First-principles data

[AM05] Ag1 Te2 Tl1 [I-4m2]: volume = 28 A^3/atom; vs measured: volume 29.23 Å³/atom (diffraction)
[PBE+D3] orthorhombic perovskite scandium aluminate: elastic stiffness coefficient c33 = 386 GPa, elastic stiffness coefficient c44 = 119 GPa, elastic stiffness coefficient c66 = 156 GPa
[r2SCANh] BaMn2Sb2 [I4/mmm]: spin magnetic moment of Mn = 4.34 μ_B; vs measured: ordered moment 3.83 μB (for Mn, at 6 K, by neutron diffraction, on a single crystal)
[HSEsol] baryte (barium sulfate): elastic stiffness coefficient c33 = 113 GPa, elastic stiffness coefficient c44 = 3.7 GPa, elastic stiffness coefficient c66 = 23.1 GPa